Q: What does PBE+D3 give for CsIO$_3$ (space group R3m, rhombohedral)?
A: The unit cell dimension a is 6.617 Å and the unit cell dimension c is 8.196 Å.
Experimentally, it has a = 6.605 Å.

Task: estimate the B3LYP result for ScAlO$_3$ perovskite (space group Pnma, orthorhombic).
Answer: unit cell dimension a 5.238 Å, length of lattice vector b 7.283 Å and unit cell dimension c 4.957 Å
In the lab, it shows a = 5.232, b = 7.204, c = 4.937 Å (diffraction, on the paper's own axes).

Q: What does rVV10 give for BIBO (BiB$_3$O$_6$)?
A: The unit cell dimension a is 7.262 Å, the length of lattice vector b is 4.922 Å, the unit cell dimension c is 6.580 Å and the β angle is 104.87 °.
In experiments on it, a = 7.116, b = 4.993, c = 6.508 Å (monoclinic, crystal structure from earlier work, on the paper's own axes).

Q: What does DFT-r2SCAN give for H$_4$B$_2$O$_4$ (space group P2$_1$/c, monoclinic)?
A: The unit cell dimension a is 7.407 Å, the length of lattice vector b is 7.648 Å, the unit cell dimension c is 7.050 Å and the β angle is 116.18 °.